Simulation summary

At the HSE06 level, TcW6Ba24SbO48 [Fm-3m, #225] (spin-restricted) shows a volume of 17 Å³/atom. According to r²SCAN, cupric sulfate [Pnma, #62] has a volume of 11 Å³/atom. In experiments on CuSO4 (Pnma), the volume is 11.27 Å³/atom (100 K, diffraction). At the r²SCAN level, beta-tellurium(VI) oxide shows a volume of 12 Å³/atom. In experiments on TeO3 (R-3c), the volume is 11.27 Å³/atom (diffraction). According to HSE06, SrP2O6 [P21/c] has a volume of 14 Å³/atom. As measured, SrP2O6 (P21/c) has a volume of 13.76 Å³/atom (diffraction). According to r2SCAN+rVV10, Sn7Cu4S16 [R-3m, #166] has a volume of 21 Å³/atom. According to HSE06+D3, SnGa2CdP4 [I-42m, #121] has a volume of 22 Å³/atom. At the r²SCAN level, Al36FeTi36Zr35 [R-3m, #166] shows a volume of 18 Å³/atom. According to r²SCAN, ordered CoSn0.0625Si0.9375 [Fm-3m, #225] has a volume of 11 Å³/atom. According to r2SCANh, Sc2Ti2O7 [C2/m] has a volume of 13 Å³/atom. According to r2SCAN+rVV10, InAc3S6 [Cmc21, #36] has a volume of 29 Å³/atom. At the r²SCAN level, PbPd9Ti2 [P4/mmm, #123] shows a volume of 15 Å³/atom. According to r²SCAN, In3Au4Sb [Pmm2, #25] has a volume of 22 Å³/atom.